First-principles data

zinc-blende ZnSe (F-43m) (+2.25% uniaxial strain along [110]) was studied in LDA+U, where its computed band gap equals 1.55 eV. Experiment gives unstrained ZnSe (cubic, F-43m) a band gap of 2.67 eV (300 K). ScBi5Ga2O2 (I4/mmm) was studied in r2SCAN, where its computed band gap equals 0.00 eV. Within B3PW91, orthorhombic Ga2Se3 is found to have a computed band gap of 1.88 eV. When Ga2Se3 (phase not stated) is measured, the band gap is 1.98 eV. Within LDA, ScPO4 (Cmmm) is found to have a computed band gap of 1.09 eV. When ScPO4 (I41/amd) is measured, the optical gap is 7.5 eV (powder, exciton peak in VUV luminescence excitation spectrum). powellite (CaMoO4) (uniaxially strained by +3% along [110]) was studied in r2SCAN, where its computed band gap equals 3.75 eV. When unstrained CaMoO4 (I41/a) is measured, the band gap is 3.87 eV (powder, optical band gap). LuNbO4 (P4/nbm) was studied in r2SCAN+D3(BJ)-ATM, where its computed band gap equals 3.95 eV. Sc4LaBi3O12 (P1) was studied in PBEsol, where its computed band gap equals 2.93 eV. Within r2SCAN, In4P2AsSb (P3m1) (-3% (0001) biaxial strain, out-of-plane dimension fixed) is found to have a computed band gap of 0.00 eV.